Calculated properties

| formula | symmetry | case | method | remark | result | observed |
|---|---|---|---|---|---|---|
| wurtzite AlP | P6_3mc | - | WC | - | elastic constant C33 172.6 GPa; elastic constant C44 35.97 GPa | - |
| PbTiCSn | P3m1 | - | rev-vdW-DF2 | - | cell volume per atom 21.4 A^3/atom | - |
| CdGeBi2 | P-4m2 | - | GGA-PBEsol | - | DOS near E_F (about ±0.2 eV) 0.521 states/eV per atom | - |
| Co3NiCu3Zn | P-6m2 | - | r²SCAN | doubtful: it includes the strain energy of another functional's geometry | ΔE_f 0.09 eV/atom | - |
| HfSnO4 | P-3m1 | at 2 GPa | SevenNet-0 (machine-learned potential) | - | cell volume per atom 29.4 A^3/atom | - |
| monoclinic Ag3VO4 | - | +3% biaxial strain in the (001) plane | revTPSS | - | cell volume per atom 14.6 A^3/atom | unstrained Ag3VO4 (C2/c): volume 14.58 Å³/atom (100 K, diffraction) |
| Sn2NS | P4/mmm | - | PET-MAD-S 1.6 (machine-learned potential) | - | lowest zone-center optical phonon frequency (negative if imaginary) -281.3 cm⁻¹ | - |
| ZnSnO3 | C2/m | +3% uniaxial strain along [001] | rigid-ion Morse (force field) | - | E(ε) − E(0) 4.137 meV/atom; uniaxial stress σ (positive in tension) 3.763 GPa | - |